Calculated properties

LDA run on AlGaIn2S6 in P-6m2, #187 finished: enthalpy of formation = -0.73 eV per atom
GGA-PBEsol run on ZnPbO2 in P4/nmm, #129, +3% biaxial (001) strain at constant perpendicular cell length (remark: without LO-TO splitting) finished: highest-frequency Γ mode without LO–TO splitting = 467 1/cm
GGA-PBEsol run on ScMg2AsO2 in I4/mmm, #139, at a pressure of 4 GPa finished: D(E) averaged from about 0.2 eV below to about 0.2 eV above EF = 0.019 states/eV per atom
LDA run on AlIn3P3Sb in Amm2, #38 finished: D(E) averaged from about 0.2 eV below to about 0.2 eV above EF = 0.444 states/eV per atom
r²SCAN run on hexagonal La2O3 in P-3m1, #164, (11-20) plane strained biaxially by -1.5% finished: electron effective mass m* = 1.25 mₑ
LDA run on CaNb2O6 in Pbcn, +0.75% biaxial strain in the (001) plane finished: longest center-to-vertex distance in the O coordination polyhedron = 2.057 Å, strain along the (001) plane normal = -0.554 %
rSCAN run on Co3Rh in Cmmm, #65 finished: calculated band gap = 0.00 eV
GGA-PBEsol run on HfSiC2 in P3m1, #156 finished: lowest q = 0 optical phonon frequency ν_opt (minus sign if imaginary) = 22.53 1/cm
PET-OMAD-S+D3(BJ) (machine-learned potential) run on MoWS2Te2 in P-6m2, #187, +0.5% uniaxial strain parallel to [0001] finished: elastic strain energy = 0.164 meV atom⁻¹, uniaxial stress (tension positive) = 0.507 GPa
vdW-DF-cx run on HfZr2CN2 in P3m1, #156, at the lattice parameters of Ti2HfCN2 finished: D(E) averaged from about 0.2 eV below to about 0.2 eV above EF = 0.251 states/eV per atom
LDA run on CdS in P63mc, #186, (10-10) plane strained biaxially by -0.5% finished: electron effective mass m* = 0.10 mₑ [observed: unstrained CdS (hexagonal, P63mc): electron mass = 0.21 m_e]
GGA-PBE run on CuNaClBr in R3m, #160 (remark: doubtful) finished: V/N = 22.6 Å^3/atom
GW (G0W0 from PBE) run on zincblende AlP in F-43m, #216, [110], [001] shear strain component = +2.25% finished: calculated band gap = 2.22 eV [observed: unstrained AlP (F-43m): band gap = 2.49 eV]
GGA-PBEsol run on ZnMgO2 in Pmn21, #31, (001) plane strained biaxially by -0.5% finished: lattice parameter along the a axis = 3.252 Å, b = 5.445 Å, cell length c = 5.577 Å, D_calc = 4.092 g/cc, mean nearest-neighbour distance = 1.945 Å, shortest O–neighbor distance in the first coordination shell = 1.944 Å
HSE run on Sn2WS3Se3 in P3m1, #156 finished: calculated band gap = 0.00 eV
PBE+U run on Co2HfO4 in P41 finished: highest spin magnetic moment among all atomic sites = 2.710 μ_B
PBEsol+D3 run on GaInPSb in Ima2, #46 finished: enthalpy of formation = -0.12 eV per atom
WC run on MoGeSi in Cmcm, #63, [100], [010] shear strain component = +3.38% finished: calculated band gap = 0.00 eV
PBE+U run on FeAgNa3O3 in Cc, #9 finished: lattice parameter along the a axis = 11.50 Å, b = 5.721 Å, cell length c = 8.493 Å, β (conventional cell) = 113.0 °
GGA-PBE run on Ti in Fm-3m, #225, (110) plane strained biaxially by +1.5% finished: D_calc = 4.508 g/cc, mean nearest-neighbour distance = 2.867 Å, shortest Ti–neighbor distance in the first coordination shell = 2.867 Å, longest center-to-vertex distance in the Ti coordination polyhedron = 2.949 Å, strain along the (110) plane normal = -1.304 % [observed: unstrained Ti (P63/mmc): density = 4.5 g/cm³ (wire)]
GGA-PBEsol run on Na2FCl in P4/mmm (remark: doubtful) finished: hole conductivity effective mass (directional harmonic mean) = 1.905 mₑ
LDA run on GeSi2N4 in Pm, #6 (remark: doubtful: it includes the strain energy of another functional's geometry) finished: enthalpy of formation = -1.02 eV per atom
GGA-PBEsol run on delta2-MoN, (0001) plane strained biaxially by +0.75% finished: D(E) averaged from about 0.2 eV below to about 0.2 eV above EF = 0.466 states/eV per atom, mean Fermi velocity ⟨vF⟩ = 7.043 10⁵ m/s, elastic strain energy = 2.104 meV atom⁻¹, mean in-plane stress σ∥ (positive = tensile) = 5.114 GPa
GGA-PBEsol run on CoLaO3 in Imma, #74, (010) plane strained biaxially by -4.5% finished: V/N = 10.6 Å^3/atom [observed: unstrained CoLaO3 (Pm-3m): volume = 11.15 Å³/atom (diffraction)]